[revPBE] B1 LiCl (remark: without LO-TO splitting): highest phonon wavenumber at q = 0 (without LO–TO splitting) = 137 cm-1 [observed: LiCl (Fm-3m): highest zone-centre phonon = 201 cm⁻¹ (film, far-infrared transmission)]
[PET-MAD, harmonic, on a structure that the potential relaxed and DFT didn't] Al2ZnO4 spinel (space group Fd-3m) (remark: without LO-TO splitting): highest phonon wavenumber at q = 0 (without LO–TO splitting) = 762 cm-1 [observed: highest zone-centre phonon = 758 cm⁻¹ (single crystal, Raman)]
[r²SCAN+D4] Co3O4 (space group Fd-3m) (remark: without LO-TO splitting): highest phonon wavenumber at q = 0 (without LO–TO splitting) = 692 cm-1 [observed: highest zone-centre phonon = 691 cm⁻¹ (normal cubic spinel, Raman)]
[SCAN] CaF2 (space group Fm-3m) (remark: without LO-TO splitting): highest phonon wavenumber at q = 0 (without LO–TO splitting) = 333 cm-1 [observed: highest zone-centre phonon = 320 cm⁻¹ (fluorite, Raman spectroscopy)]
[r²SCAN0] orthorhombic TiYO3 (remark: without LO-TO splitting): highest phonon wavenumber at q = 0 (without LO–TO splitting) = 702 cm-1 [observed: highest zone-centre phonon = 650 cm⁻¹ (single crystal, 80 K, polarized Raman scattering)]
[PET-OMat, harmonic, on a structure that the potential relaxed and DFT didn't] anti-ReO3 Cu3N (remark: without LO-TO splitting): highest phonon wavenumber at q = 0 (without LO–TO splitting) = 640 cm-1 [observed: Cu3N (cubic anti-ReO3, Pm-3m): highest zone-centre phonon = 629.1 cm⁻¹ (film, FTIR reflectivity and transmissivity)]
[r²SCAN+D4] ZrSiS (space group P4/nmm) (remark: without LO-TO splitting): highest phonon wavenumber at q = 0 (without LO–TO splitting) = 348 cm-1 [observed: highest zone-centre phonon = 347 cm⁻¹ (tetragonal PbFCl-type, single crystal, 300 K, Raman spectroscopy)]
[vdW-DF3-opt2] WOCl4 (space group I4) (remark: without LO-TO splitting): highest phonon wavenumber at q = 0 (without LO–TO splitting) = 768 cm-1
[LAK] MnBi2Te4 (space group R-3m) (remark: without LO-TO splitting): highest phonon wavenumber at q = 0 (without LO–TO splitting) = 147 cm-1
[LAK] Ruddlesden-Popper TiSr2O4 (remark: without LO-TO splitting): highest phonon wavenumber at q = 0 (without LO–TO splitting) = 559 cm-1 [observed: highest zone-centre phonon = 578 cm⁻¹ (powder, Raman)]
[AM05] marshite (CuI) (remark: without LO-TO splitting): highest phonon wavenumber at q = 0 (without LO–TO splitting) = 137 cm-1 [observed: highest zone-centre phonon = 133 cm⁻¹ (single crystal, 80 K, Raman)]
[HSEsol] wulfenite (MoPbO4) (space group I4_1/a) (remark: without LO-TO splitting): highest phonon wavenumber at q = 0 (without LO–TO splitting) = 926 cm-1 [observed: highest zone-centre phonon = 866 cm⁻¹ (powder, Raman)]
[SCAN] B1 SrO (remark: without LO-TO splitting): highest phonon wavenumber at q = 0 (without LO–TO splitting) = 235 cm-1 [observed: highest zone-centre phonon = 227 cm⁻¹ (infrared dielectric response)]
[PBE0] perovskite GaNdO3 (remark: without LO-TO splitting): highest phonon wavenumber at q = 0 (without LO–TO splitting) = 700 cm-1
[RPBE] rock-salt CoO (remark: without LO-TO splitting): highest phonon wavenumber at q = 0 (without LO–TO splitting) = 293 cm-1 [observed: highest zone-centre phonon = 335.2 cm⁻¹ (295 K, infrared reflectivity)]
[r²SCAN, harmonic] RbClO3 (space group R3m) (remark: without LO-TO splitting): highest phonon wavenumber at q = 0 (without LO–TO splitting) = 945 cm-1
[PBEsol, harmonic, on the crystal relaxed again in that] Ti2AlC MAX phase (space group P63/mmc) (remark: without LO-TO splitting): highest phonon wavenumber at q = 0 (without LO–TO splitting) = 665 cm-1
[vdW-DF3-opt2] hexagonal CuS (remark: without LO-TO splitting): highest phonon wavenumber at q = 0 (without LO–TO splitting) = 431 cm-1 [observed: CuS (P63/mmc): highest zone-centre phonon = 475 cm⁻¹ (film, Raman spectroscopy)]
[PBE+D3] kyawthuite (BiSbO4) (space group C2/c) (remark: without LO-TO splitting): highest phonon wavenumber at q = 0 (without LO–TO splitting) = 724 cm-1 [observed: highest zone-centre phonon = 783 cm⁻¹ (powder, Raman)]
[DFT (LDA)] monoclinic SnCu2S3 (remark: without LO-TO splitting): highest phonon wavenumber at q = 0 (without LO–TO splitting) = 356 cm-1
[PET-OMat, harmonic, on a structure that the potential relaxed and DFT didn't] scheelite-type WSrO4 (remark: without LO-TO splitting): highest phonon wavenumber at q = 0 (without LO–TO splitting) = 861 cm-1 [observed: highest zone-centre phonon = 921 cm⁻¹ (room-temperature Raman scattering)]
[vdW-DF-cx] powellite (MoCaO4) (remark: without LO-TO splitting): highest phonon wavenumber at q = 0 (without LO–TO splitting) = 871 cm-1 [observed: highest zone-centre phonon = 877 cm⁻¹ (Raman spectroscopy)]
[revPBE] cubic BaF2 (space group Fm-3m) (remark: without LO-TO splitting): highest phonon wavenumber at q = 0 (without LO–TO splitting) = 218 cm-1 [observed: highest zone-centre phonon = 240.9 cm⁻¹ (fluorite, single crystal, 300 K, Raman spectroscopy)]
[r²SCAN, harmonic] HfCs2F6 (space group P-3m1) (remark: without LO-TO splitting): highest phonon wavenumber at q = 0 (without LO–TO splitting) = 581 cm-1
[HSEsol] T′-CuNd2O4 (space group I4/mmm) (remark: without LO-TO splitting): highest phonon wavenumber at q = 0 (without LO–TO splitting) = 531 cm-1 [observed: highest zone-centre phonon = 510 cm⁻¹ (single crystal, 300 K, infrared reflectance)]
[revPBE+D3] chalcopyrite GaCuS2 (remark: without LO-TO splitting): highest phonon wavenumber at q = 0 (without LO–TO splitting) = 371 cm-1 [observed: highest zone-centre phonon = 372 cm⁻¹ (chalcopyrite, Raman spectroscopy)]
[PET-OMat, harmonic, on a structure that the potential relaxed and DFT didn't] K3SbS4 (space group Cmc2_1) (remark: without LO-TO splitting): highest phonon wavenumber at q = 0 (without LO–TO splitting) = 366 cm-1 [observed: highest zone-centre phonon = 390 cm⁻¹ (powder, Raman)]
[r²SCAN+D4] orthorhombic W3Al2O12 (remark: without LO-TO splitting): highest phonon wavenumber at q = 0 (without LO–TO splitting) = 1062 cm-1
[optB86b-vdW] Sc3CrO6 (space group R-3) (remark: without LO-TO splitting): highest phonon wavenumber at q = 0 (without LO–TO splitting) = 676 cm-1
[revTPSS] rock-salt RbCl (remark: without LO-TO splitting): highest phonon wavenumber at q = 0 (without LO–TO splitting) = 102 cm-1 [observed: RbCl (Fm-3m): highest zone-centre phonon = 118 cm⁻¹ (film, far-infrared transmission)]
[vdW-DF-cx] rock-salt PbSe (space group Fm-3m) (remark: without LO-TO splitting): highest phonon wavenumber at q = 0 (without LO–TO splitting) = 56 cm-1 [observed: zone-centre TO phonon = 5.4 meV, or 43.6 cm⁻¹ (far-infrared reflection)]
[DFT-r2SCAN] zinc-blende InP (space group F-43m) (remark: without LO-TO splitting): highest phonon wavenumber at q = 0 (without LO–TO splitting) = 296 cm-1 [observed: highest zone-centre phonon = 308.2 cm⁻¹ (zincblende, 4.2 K, quoted from earlier work)]